First-principles data

According to optB88-vdW, C15 TaCo2 (Fd-3m) has a volume per atom of 13 Å³ per atom. In experiments on it, the volume is 12.59 Å³/atom (diffraction).

According to revPBE+D3, tetragonal RhTi has a volume per atom of 14 Å³ per atom. Experiment gives it a volume of 14.60 Å³/atom (diffraction).

At the r²SCAN0 level, triclinic Rb2In2Te6O16 (P-1, triclinic) shows a volume per atom of 18 Å³ per atom. When Rb2In2Te6O16 (P-1) is measured, the volume is 17.27 Å³/atom (298 K, diffraction).

At the r²SCAN level, cubic InHfPd2 (Fm-3m, cubic) shows a volume per atom of 17 Å³ per atom.

At the PET-MAD (a learned potential that was trained on r²SCAN), at its own relaxed structure and not DFT's level, σ-AlTa2 (P42/mnm, tetragonal) shows a volume per atom of 17 Å³ per atom.

At the PBE+D3 level, Laves phase Bi2Cs (Fd-3m, cubic) shows a volume per atom of 38 Å³ per atom.

According to revPBE, alpha-pentatantalum trisilicide (I4/mcm, tetragonal) has a volume per atom of 16 Å³ per atom. Experimentally, it has a volume of 15.76 Å³/atom (diffraction).

At the PBE+D3 level, pyrite-type platinum diarsenide shows a volume per atom of 18 Å³ per atom. In experiments on it, the volume is 17.70 Å³/atom (diffraction).

According to B3LYP, tetragonal gadolinium copper oxide (Gd2CuO4) (I4/mmm, tetragonal) has a volume per atom of 13 Å³ per atom. As measured, it has a volume of 12.75 Å³/atom (diffraction).

According to revTPSS, cubic Cr23C6 (Fm-3m, cubic) has a volume per atom of 10 Å³ per atom. Measurements on it find a volume of 10.41 Å³/atom (diffraction).

According to r²SCAN, LiAlO2 (P41212) has a volume per atom of 10 Å³ per atom. Measurements on LiAlO2 (P41212) find a volume of 10.43 Å³/atom (345 K, diffraction).

According to HSE, trigonal calcium diiodide (CaI2) (P-3m1, trigonal) has a volume per atom of 46 Å³ per atom.

According to B3LYP, thenardite (disodium sulfate) has a volume per atom of 13 Å³ per atom. When it is measured, the volume is 12.67 Å³/atom (diffraction).

At the r²SCAN level, monoclinic CaB3O3(OH)5·4H2O (P21/c, monoclinic) shows a volume per atom of 8 Å³ per atom.

According to r²SCAN+D3, rhombohedral Co3Lu (R-3m, rhombohedral) has a volume per atom of 14 Å³ per atom.

At the MACE-MPA-0 (a learned potential that was trained on PBE), at its own relaxed structure and not DFT's level, cubic Rh3Ce (Pm-3m, cubic) shows a volume per atom of 17 Å³ per atom. When it is measured, the volume is 16.28 Å³/atom (diffraction).